First-principles data

Task: estimate the r2SCAN result for MgZnSe2 [R3m] (-1.2% biaxial strain in the (0001) plane).
Answer: calculated E_g^dir 2.286 eV

Task: estimate the r2SCAN result for tetragonal GaHg₂CuS₄ [I4̄].
Answer: formation energy from the elements -0.46 eV/atom

Task: estimate the PBEsol result for Rb2PbZnF6 [Fm-3m] (at 5 GPa).
Answer: lowest zone-centre optic mode frequency (negative when imaginary) -83.13 cm⁻¹, average ε_∞ 2.788, static refractive index n(0) averaged over directions 1.670 and linear birefringence (e-ray index minus o-ray index) 0.000

Task: estimate the r2SCAN result for CaNb2O6 [C2/m] (-0.5% biaxial strain in the (001) plane).
Answer: cell length a 9.940 Å, unit-cell edge length b 3.797 Å, length of lattice vector c 7.244 Å, density 4.332 g/cm3, average nearest-neighbor distance ⟨d_NN⟩ 1.912 Å and minimum first-shell distance around O 1.808 Å
Experiment gives CaNb2O6 (fersmite, Pbcn) a density of 4.79 g/cm³ (natural mineral, about 6 wt% rare-earth oxides and 2 wt% TiO2).

Q: What does PBEsol give for tetragonal BaO2 [I4/mmm] (remark: without LO-TO splitting)?
A: The highest-frequency Γ mode without LO–TO splitting is 919 cm⁻¹.
Experiment gives it a highest zone-centre phonon of 843 cm⁻¹ (powder, Raman).

Q: What does HSE06 give for orthorhombic W₃V₂Ta [Amm2] (lattice fixed to that of TaNb₂W₃)?
A: The DOS within ~0.2 eV of E_F is 0.815 states/eV per atom.

Task: estimate the HSE06 result for Ba2NaAuO4 [P4/mmm] (remark: doubtful).
Answer: average electron effective mass 0.68 m_0

Task: estimate the HSE06 result for MgIn2Se4 [Fd-3m].
Answer: formation energy from the elements -0.85 eV/atom